First-principles data

When Sn-site In in CaSnF6 (space group R-3) (site fraction 1/4) is calculated with DFT-PBE, the cell length a is 5.963 Å, the c-axis length is 14.93 Å, the mean dopant–neighbour distance over the 6 closest atoms is 2.094 Å and the change in average atomic volume is 3.190 %.
We ran PBE+D3(BJ) on a sheet of Sb4S3SeTe2 (space group Pm) (1 layer) and found that its computed lowest direct bandgap is 1.018 eV.
When C15 ScIr2 is calculated with DFT-PBE, the density of states N(E) averaged over approximately EF ± 0.4 eV is 0.783 states/eV per atom.
When ordered GaTe0.5Se0.5 (space group Cm) is calculated with PBE+D3(BJ), the volume per atom is 27.3 Å^3/atom.
When Pt2CuAl6 (space group P-3m1) is calculated with DFT-PBEsol, the computed electronic band gap is 0.00 eV.
We ran DFT-r2SCAN on the (001) surface of diamond cubic Si (space group Fd-3m) (8.2 Å film, hydrogen-capped) and found that its conduction band minimum below the vacuum level is 3.61 eV.
We ran DFT-PBE on the TiGeO4 (010) surface (space group Cmmm) (16.3 Å thin film) and found that its valence band maximum below the vacuum level is 7.60 eV.
When YScInN3 (space group P3m1) is calculated with mBJ, the computed widest DOS gap near the Fermi level EF is 2.075 eV and the computed highest occupied to lowest unoccupied eigenvalue gap is 2.075 eV.
We ran DFT (LDA) on the AlBNSb (11-20) surface (space group R3m) (8.5 Å thin film) (remark: doubtful: it includes the strain energy of another functional's geometry) and found that its surface formation energy is 0.63 J m-2.
When the ordered Sc0.8In0.2N (100) surface (space group C2/m) (4.6 Å thin film) is calculated with DFT-PBEsol, the work function Φ is 3.66 eV.
We ran vdW-DF2 on the TiGeSi (001) surface (space group C2/c) (10.8 Å thin film) and found that its work function Φ is 3.84 eV.
We ran DFT-PBEsol on the BaCu2As2 (100) surface (space group I4/mmm) (4.2 Å thin film) and found that its computed electronic band gap is 0.00 eV.
When ordered Si0.25Ge0.75O2 (space group P-4m2) is calculated with DFT-PBEsol, the volume per atom is 19.8 Å^3/atom.
When the (001) surface of Zr2Ag (space group I4/mmm) (6.0 Å film) is calculated with DFT-r2SCAN (remark: doubtful: it includes the strain energy of another functional's geometry), the surface formation energy is 2.41 J m-2.
When a sheet of romarchite (tin(II) oxide) (4-layer slab) is calculated with DFT (LDA), the energy of cleavage is 0.58 J m-2.
When a neutral vacant O site (next to 1 Ge and 2 Sn) in ordered Sn0.5Ge0.5O2 (space group Cmmm) (cell size N_atoms = 24) is calculated with DFT-PBE, the mean outward displacement of first-shell atoms from the defect site is -0.085 Å and the maximum change in position of a host atom is 0.180 Å.
When a neutral Li vacancy in LiGaS2 (space group R3m) (28-atom cell, from the pure elements) is calculated with DFT-PBE, the formation enthalpy is 3.28 eV.
We ran DFT-PBEsol on NbWS2Se2 (space group P3m1) and found that its density of states N(E) averaged over approximately EF ± 0.4 eV is 0.386 states/eV per atom.
When the (100) face of cotunnite (plumbous chloride) (11.3 Å thin film) is calculated with PET-MAD-S 1.6 (machine-learned potential), the surface formation energy is 0.44 J m-2.
We ran DFT-PBE on a neutral vacant Mg site (site 2 of 3) in Mg5ZnO6 (space group P2/m) (cell size N_atoms = 24) and found that its net spin magnetic moment per cell is 2 μ_B and its largest single-site spin moment (m_max) is 0.221 μ_B.
We ran PBE+D3 on Sn-site As in GeSiCSn (space group P3m1) (site fraction 1/9) and found that its density of states N(E) averaged over approximately EF ± 0.4 eV is 0.120 states/eV per atom.
We ran SevenNet-l3i5 (machine-learned potential) on Sr4Li4Al3Sn (space group P3m1) and found that its bulk modulus B is 23 GPa.
We ran optB86b-vdW on rock salt cadmium monoxide and found that its density of states N(E) averaged over approximately EF ± 0.2 eV is 0.045 states/eV per atom.
When ScGe2InTe5 (space group P3m1) is calculated with r²SCAN+rVV10 (remark: doubtful: the average over energy may be far from the value at the Fermi level itself, and can even change the other way), the density of states N(E) averaged over approximately EF ± 0.4 eV is 0.323 states/eV per atom.
We ran DFT-r2SCAN on the Nb2SC MAX phase (11-20) surface (8.2 Å thin film) and found that its work function Φ is 3.97 eV.
When the TiCu2Al (110) surface (space group P4mm) (10.3 Å thin film) is calculated with PW91, the work function Φ is 4.26 eV.
When Si-site Ga in β-trisilicon tetranitride (with 8.33% gallium) is calculated with DFT-PBE (remark: doubtful: the moment doesn't fit the electron count, so bands are partly filled on this k-mesh), the computed widest DOS gap near the Fermi level EF is 4.214 eV and the computed highest occupied to lowest unoccupied eigenvalue gap is 0.000 eV. Experiment gives undoped Si3N4 (amorphous) a band gap of 5.0 eV (stoichiometric).
When the TiMo (010) surface (space group Cmmm) (4.6 Å thin film) is calculated with DFT-PBEsol, the density of states N(E) averaged over approximately EF ± 0.2 eV is 1.229 states/eV per atom.
When the fluorite-type strontium difluoride (111) surface (10.0 Å thin film) is calculated with DFT-PBEsol, the surface formation energy is 0.38 J m-2. As measured, the (111) surface of SrF2 (Fm-3m) has a surface energy of 0.43 J/m² (single crystal, (111) face, cleavage).
When the fcc copper (111) surface (4.1 Å thin film) is calculated with RPBE, the work function Φ is 4.52 eV. In experiments on it, the work function is 4.94 eV (fcc, (111) face, photoemission spectral width with He I).
We ran MACE-MPA-0 (machine-learned potential) on HfTiV2O8 (space group P2) and found that its volume per atom is 12.3 Å^3/atom.
When the Cd3ZnSe2Te2 (010) surface (space group Cm) (11.1 Å thin film) is calculated with PW91, the conduction band minimum below the vacuum level is 4.18 eV.